DFT results

Within DFT-r2SCAN, orthorhombic ordered Ta1.5Nb2.5Au [Amm2] (at 8 GPa) is found to have a volume per atom of 17.1 Å³/atom. CsAgO2 [C2/c] was studied in HSEsol+SOC, where its volume per atom equals 23.7 Å³/atom. MgBeSn2P2As2 [P1] (+3% biaxial strain in the (001) plane) was studied in PET-OMat-S (machine-learned potential), where its volume per atom equals 24.8 Å³/atom. Within DFT-r2SCAN, monoclinic lead hafnate (PbHfO3) [Cm] is found to have a volume per atom of 14.3 Å³/atom. Experimentally, PbHfO3 (Pbam) has a volume of 13.97 Å³/atom (diffraction).